HSE predicts that HfTiCo2Ge4 (P4mm) has a heat of formation of -0.35 eV atom⁻¹.
r²SCAN gives PbGa2Se2Te2 (No. 66) a mean atomic volume of 29.9 Å3/atom.
HSE gives R-Nb2O5 (C2/m) a mean atomic volume of 13.9 Å3/atom. In experiments on it, the volume is 14.64 Å³/atom (diffraction).
r²SCAN predicts that SnTiSe4 (P-42c) (at 3 GPa) has a mean atomic volume of 26.8 Å3/atom.
GGA-PBEsol predicts that chalcopyrite zinc silicon diphosphide (-1.6% (110) biaxial strain) has a theoretical direct gap Eg,dir of 0.953 eV. In the lab, unstrained ZnSiP2 (chalcopyrite, I-42d) shows a smallest direct gap of 2.98 eV (A transition, pseudodirect material).
PET-MAD-S 1.6+D3(BJ) (machine-learned potential) predicts that C13H10N4O5 (No. 5) (1 GPa) has a mean atomic volume of 9.1 Å3/atom. When C13H10N4O5 (C2) at ambient pressure is measured, the volume is 9.89 Å³/atom (120 K, diffraction).
r²SCAN predicts that Cs4RhO4 (No. 12) (remark: doubtful) has a hole effective mass mh* harmonically averaged over directions of 2.731 m_0.
rev-vdW-DF2 predicts that SnPtSSe3 (No. 8) has a theoretical direct gap Eg,dir of 0.935 eV.